CoPd3 (P4/nmm) by HISS => calculated band gap Eg 0.00 eV
CsRbRuCl4Br2 (I-4m2) by HSEsol (remark: doubtful: the run may have ended in a false, metastable or unconverged electronic or spin state) => calculated band gap Eg 0.00 eV
NaRhAs (P2_13), lattice fixed to that of SrRhAs by WC => calculated band gap Eg 0.00 eV
Ba2CdF6 (I4/mmm) by HSE06 => calculated band gap Eg 6.05 eV
Hg2MnPN4 (Fmm2) by PBEsol => calculated band gap Eg 0.00 eV
BeCN2 (I-42d), +1.5% biaxial strain in the (001) plane, other dimensions held by GLLB-SC => calculated band gap Eg 6.99 eV
HfNbSe3Te (Pm) by PBEsol+DMFT => calculated band gap Eg 0.00 eV
ScHf2NbO8 (I-4m2), lattice fixed to that of AlHf2NbO8 by RS-DDH => calculated band gap Eg 4.95 eV
Bi2O2Se (I4/mmm), -0.8% uniaxial strain along [100] by PBEsol => calculated band gap Eg 0.40 eV
Ti3VS3Se5 (P3m1), +3% strain along [1-100], no Poisson relaxation by r²SCAN+D3(BJ) => calculated band gap Eg 0.00 eV
ordered Cd2PdGa0.5Al0.5 (P-6m2), (0001) plane strained biaxially by -1.2% by HSE06 => calculated band gap Eg 0.00 eV
Pb4MgSe3Te2 (R-3m) by r²SCAN => calculated band gap Eg 0.71 eV
BeCu3O4 (P-43m) by HSE03+SOC => calculated band gap Eg 0.00 eV
zinc diphosphide (Pna2_1), external pressure of 5 GPa by LAK => calculated band gap Eg 1.90 eV; vs experimental value: ZnP2 (P43212) at ambient pressure: band gap = 2.1 eV (single crystal, indirect gap)
tungsten diselenide (P-6m2), +1.8% [11-20]/[1-100] shear strain by HSE06 => calculated band gap Eg 1.61 eV; vs experimental value: WSe2 (phase not stated): band gap = 1.2 eV (indirect, bulk, p-type)
SrCaPd2O6 (Amm2), -0.8% uniaxial strain along [010] by r²SCAN => calculated band gap Eg 0.92 eV
In8Al (I4/mmm) by HSE06 => calculated band gap Eg 0.00 eV
BiVCl6 (R-3), +1% uniaxial strain along [0001] by HSEsol => calculated band gap Eg 2.40 eV
Sc6MnTeSe (P-62m) by r²SCAN => calculated band gap Eg 0.00 eV
Ta5C3P2 (R-3m), uniaxially strained by +3% along [0001] by HSE06 => calculated band gap Eg 0.00 eV
CsPbBr3 (Cmcm), +2% uniaxial strain along [100], other dimensions held by revPBE0 => calculated band gap Eg 4.37 eV
SrAgGa3 (I4mm) by PBEsol => calculated band gap Eg 0.00 eV
Y2Co4Si3P (P4mm), ferromagnetic (101) sheets with alternating magnetization by PBEsol => calculated band gap Eg 0.00 eV
Rh6ZnPt (Cmmm) by HSE03 => calculated band gap Eg 0.00 eV